1. cubic yttrium fluoride YF3 [Pm-3m, no. 221], input symmetry: R32, No. 155: GW (G0W0 from PBE) theoretical band gap 10.82 eV
2. monoclinic TaNbAl4 intermetallic [P2, no. 3]: optB86b-vdW density of states within about 0.4 eV of the Fermi level 0.740 states/eV per atom
3. hexagonal zinc telluride ZnTe [P6_3mc, no. 186], +0.75% strain applied along the [11-20] axis: HSE06@PBE theoretical band gap 2.22 eV [experiment: unstrained ZnTe (zincblende, F-43m): band gap 2.3 eV]
4. cubic TiTaCu2 intermetallic [Fm-3m, no. 225]: revPBE theoretical band gap 0.00 eV
5. orthorhombic AsGaAlP3 [Imm2, no. 44]: PET-MAD-S 1.6 (machine-learned potential) energy of formation -0.15 eV per atom
6. wurtzite CuCl [P6_3mc, no. 186], (0001) in-plane biaxial strain of -1%: GFN1-xTB (tight binding) (remark: without LO-TO splitting) top optical phonon 258 cm⁻¹ [experiment: unstrained CuCl (F-43m): highest zone-centre phonon 173 cm⁻¹ (single crystal, 80 K, Raman)]
7. trigonal Ru2CoAl3 intermetallic [P-3m1, no. 164]: GGA-PBE lattice constant a 4.185 Å, lattice constant c 5.130 Å, density 7.300 g/cm³, mean distance to the nearest neighbour 2.536 Å
8. rhombohedral Hf5CN4 [R-3m, no. 166], (0001) in-plane biaxial strain of +3%: GGA-PBEsol (remark: doubtful) energy relative to the unstrained cell 32.05 meV/atom
9. cubic hafnium silver carbide HfAg3C [Pm-3m, no. 221]: GGA-PBEsol (remark: without LO-TO splitting) top optical phonon 475 cm⁻¹
10. rhombohedral manganese tin phosphide Mn3SnP [R-3m, no. 166]: GGA-PBE net moment 0.00 μB per atom
11. tetragonal tantalum titanium carbide TaTiC2 [P4/mmm, no. 123], +0.8% strain applied along the [100] axis: GGA-PBEsol lattice constant c 4.355 Å, density 9.969 g/cm³, mean distance to the nearest neighbour 2.178 Å, shortest distance from Ti to its first shell of neighbours 2.178 Å, longest distance from Ti to its first shell of neighbours 2.199 Å, mean transverse strain -0.175 %
12. orthorhombic Ag3Cd3Sn2 intermetallic [Pmm2, no. 25]: GGA-PBEsol volume 20.7 Å³ per atom
13. cubic BaTiO3 [Pm-3m], +3% biaxial strain in the (110) plane: GGA-PBE energy relative to the unstrained cell 23.73 meV/atom, mean in-plane stress, positive in tension 9.280 GPa
14. CrNbS4, sheet: GGA-PBE (remark: not the ground state) mean distance to the nearest neighbour 2.398 Å, height between the outermost atoms 2.976 Å, lattice constant a 3.399 Å, lattice constant b 5.749 Å, mean distance from the S site to its 3 nearest neighbours 2.427 Å
15. tetragonal SiZrO4 [I-4m2, no. 119]: PBE0 theoretical band gap 5.70 eV [experiment: SiZrO4 (body-centred tetragonal, I41/amd): band gap 6.5 eV (approximate)]
16. orthorhombic ZnSiN2 [Pna21], +4.5% shear strain between [010] and [001]: HSE06@PBE theoretical band gap 4.56 eV
17. NaAgBr2 [P3m1]: GGA-PBEsol hole mass (harmonic mean over directions) 0.993 m_e
18. SnGeBi4Te8, sheet: r²SCAN ionization potential 5.16 eV
19. WO3 [Pm-3m], +1% biaxial strain in the (001) plane, other dimensions held: HSE06@PBE theoretical smallest direct gap 3.177 eV [experiment: unstrained WO3 (P21/c): smallest direct gap 3.5 eV (direct optical gap, photoelectrochemical)]
20. trigonal mercury zinc telluride HgZn3Te4 [P3m1, no. 156]: r²SCAN energy of formation -0.45 eV per atom
21. orthorhombic cobalt nickel boride CoNi2B3 [Cmcm, no. 63]: r²SCAN density of states within about 0.4 eV of the Fermi level 0.372 states/eV per atom, energy relative to the Amm2 order 0.775 meV/atom
22. 2H-WSe2 [P63/mmc], -3% biaxial strain in the (0001) plane: DFT-LDA theoretical band gap 0.80 eV [experiment: unstrained WSe2 (P63/mmc): band gap 1.2 eV (indirect)]
23. cubic PtFe intermetallic [Pm-3m, no. 221]: GGA-PBE (remark: not the ground state) volume 14.3 Å³ per atom [experiment: PtFe (P4/mmm): volume 13.80 Å³/atom (diffraction)]
24. monoclinic Ba2TeO5 [C2/c, no. 15]: GGA-PBE (remark: doubtful: it includes the strain energy of another functional's geometry) energy of formation -1.89 eV per atom
25. orthorhombic titanium tungsten oxide TiWO5 [Pmn2_1, no. 31], (010) in-plane biaxial strain of +1%: PET-OMat-S (machine-learned potential) energy relative to the unstrained cell 3.573 meV/atom, mean in-plane stress, positive in tension 4.119 GPa
26. AlB2-type TiB2 [P6/mmm]: GGA-PBEsol energy of formation -1.13 eV per atom [experiment: formation enthalpy -77.4 kcal/mol (298 K, oxygen bomb calorimetry)]
27. tetragonal calcium cadmium tin chloride Ca2CdSnCl8 [P4mm, no. 99]: PBE+D3(BJ) (remark: doubtful) hole mass (harmonic mean over directions) 3.390 m_e
28. NaLiNb2O6 [R3], +1.6% biaxial strain in the (11-20) plane, other dimensions held: GGA-PBE (remark: doubtful) hole mass (harmonic mean over directions) 3.143 m_e
29. orthorhombic SnGe2SiO8 [Immm, no. 71]: GGA-PBEsol energy of formation -1.97 eV per atom
30. rhombohedral FeCO3 [R-3c, no. 167], at 5 GPa: GGA-PBEsol lowest optical phonon at the zone centre (negative if imaginary) 166.1 cm⁻¹
31. PbCdTe2 [I4/mcm]: GLLB-SC hole mass (harmonic mean over directions) 1.078 m_e
32. trigonal AuCuSnBi intermetallic [P3m1, no. 156], (11-20) in-plane biaxial strain of +2%: SevenNet-l3i5 (machine-learned potential) lowest optical phonon at the zone centre (negative if imaginary) 47.85 cm⁻¹